DFT results

Sr3NBi (space group P6_3/mmc)
functional: r²SCAN
calculated largest energy gap near the Fermi level: 0.750 eV
calculated electronic gap between occupied and empty levels: 0.750 eV
experiment: Sr3NBi (Pm-3m): band gap 0.89 eV (powder, diffuse reflectance)

pentavanadium octasulfide (space group C2/m), Ga-on-S substitution (site 2 of 3), 12.5% Ga
functional: r²SCAN
remark: doubtful
near-Fermi-level density of states (DOS, window half-width ≈ 0.4 eV): 0.353 states/eV per atom
total magnetization of the cell: 0.023 μB
largest single-site spin moment (m_max): 1.902 μB

Zn12CoMg(100) surface (space group C2/m), 10.4 Å film
functional: LDA
electron work function: 3.51 eV

Pb3SSe2 (space group P2_1/m)
functional: LDA (VWN)
calculated band gap: 0.27 eV

NbY3O7 (space group C222_1), neutral Y-site vacancy (7-fold site), 44-atom cell, from the pure elements
functional: MACE-MPA-0 (machine-learned potential)
defect formation enthalpy ΔHf: 11.59 eV

Mo3ZrS8 (space group Imm2)
functional: r2SCAN+D3(BJ)
near-Fermi-level density of states (DOS, window half-width ≈ 0.4 eV): 0.263 states/eV per atom

IrHfGe(100) surface (space group Pnma), 12.9 Å film
functional: r²SCAN
⟨dNN⟩: 2.525 Å
film thickness (nucleus to nucleus): 11.93 Å
shortest interatomic distance d_min: 2.390 Å

B2PSb (space group R3m)
functional: LDA
remark: doubtful: it includes the strain energy of another functional's geometry
formation energy: 0.11 eV atom⁻¹

ordered Cd0.4Hg0.4Zn0.2S (space group I-4m2)
functional: LDA
hole effective mass mh* harmonically averaged over directions: 0.180 m₀

Ag4PtTi7 (space group C2/m)
functional: LDA
remark: doubtful
net magnetization: 0.21 μ_B/atom

Ni4Co4Mn(100) surface (space group I4/mmm), 7.4 Å film
functional: PBEsol+DMFT
calculated band gap: 0.00 eV

Ga4SrO7 (space group C2/c), Zn-on-Ga substitution (site 1 of 2), 1 in 8
functional: OFR2
remark: doubtful: it includes the strain energy of another functional's geometry
ΔE_sub: 3.06 eV